Task: estimate the HSE06 result for Sc2AlN3 [P-3m1].
Answer: calculated band gap Eg 1.5 eV

Task: estimate the LDA result for intermetallic MnCoPtNi [Pmm2, #25] (+1% (100) biaxial strain).
Answer: calculated band gap Eg 0.0 eV

Task: estimate the GW (G0W0 from PBEsol) result for Ge2Si [C2/m].
Answer: calculated band gap Eg 0.9 eV

Q: What does GW (G0W0 from PBE) give for open-framework Si (Si24) [Cmcm, #63]?
A: The calculated band gap Eg is 1.0 eV.
When it is measured, the band gap is 1.29 eV (powder, optical absorption edge).

Q: What does LDA give for rock-salt VC [Fm-3m, #225] (+1.6% (001) biaxial strain)?
A: The calculated band gap Eg is 0.0 eV.
In the lab, unstrained VC (NaCl type, Fm-3m) shows a band gap of 0 eV (a metal, no gap).

Task: estimate the HSE06@PBE result for wurtzite ZnS [P63mc, #186] (uniaxial strain ∥ [11-20]: -3.6%).
Answer: calculated band gap Eg 3.3 eV
In the lab, unstrained ZnS (2H, P63mc) shows a band gap of 3.91 eV (2 K, gap at Gamma).

Q: What does PBE0 give for anatase HfO2?
A: The calculated band gap Eg is 6.9 eV.
Experimentally, HfO2 (phase not stated) has a band gap of 6.0 eV (gate dielectric).

Task: estimate the PBE result for intermetallic AgAl [P63/mmc, #194].
Answer: calculated band gap Eg 0.0 eV

Q: What does HSE06 give for CdZnO2 [Cm] (started as Cm (form 2))?
A: The calculated band gap Eg is 1.5 eV.

Q: What does PBEsol+D3 give for Al6 N5 P1 [Cm, #8]?
A: The calculated band gap Eg is 0.7 eV.

Task: estimate the PBE result for VNbN2 (vanadium niobium nitride) [P-6m2, #187] (+3% (11-20) biaxial strain).
Answer: calculated band gap Eg 0.0 eV

Q: What does LDA give for CaNi4O8 [R-3m] (-3.6% biaxial strain in the (0001) plane)?
A: The calculated band gap Eg is 0.0 eV.

Q: What does HSE06 give for a two-dimensional structure of Bi4 Se3 Te3 (lattice fixed to that of Bi4S3Te3)?
A: The calculated band gap Eg is 1.5 eV.

Task: estimate the HSE06 result for Cd5 Hg1 Se5 Te1 [P3m1, #156].
Answer: calculated band gap Eg 0.6 eV

Task: estimate the r2SCAN+rVV10 result for B1 N2 Sc1 [Amm2, #38] (lattice fixed to that of AlBN2).
Answer: calculated band gap Eg 0.9 eV

Q: What does TPSS give for B3 Ga1 N3 P1 [P3m1, #156]?
A: The calculated band gap Eg is 0.4 eV.

Task: estimate the GW (G0W0 from PBE) result for CdS (cadmium sulfide) [F-43m, #216] (lattice fixed to that of CdSe).
Answer: calculated band gap Eg 1.6 eV
Measurements on unstrained CdS (hexagonal, P63mc) find a band gap of 2.42 eV.

Q: What does GW (G0W0 from PBE) give for Mo1 S3 Te1 W1 [P3m1, #156]?
A: The calculated band gap Eg is 0.9 eV.

Task: estimate the LDA result for HfWTi2Si4 [Pm] (+1.5% biaxial strain in the (001) plane).
Answer: calculated band gap Eg 0.0 eV

Task: estimate the PBE result for Ge1 Ni4 Si1 [C2/m, #12].
Answer: calculated band gap Eg 0.0 eV

Q: What does HSE06@PBE give for Ge1 Mg1 O3 [Cm, #8]?
A: The calculated band gap Eg is 1.7 eV.
Measurements on Ge1 Mg1 O3 (Pbca) find an optical gap of 5.68 eV (polycrystal, 295 K, diffuse reflectance).

Task: estimate the GFN1-xTB (tight binding) result for S2 Se2 W1 Zr1 [Pm, #6] (remark: doubtful: it relaxed to a cell whose proportions differ from the given one's by over 8%).
Answer: calculated band gap Eg 0.1 eV

Task: estimate the HSE06 result for Ge1 La2 O7 Si1 [Cm, #8] (lattice fixed to that of In2GeSiO7).
Answer: calculated band gap Eg 6.1 eV

Task: estimate the HSE06@PBE result for MgIn2HfO6 [P-3m1] (+1.5% uniaxial strain along [11-20]).
Answer: calculated band gap Eg 3.0 eV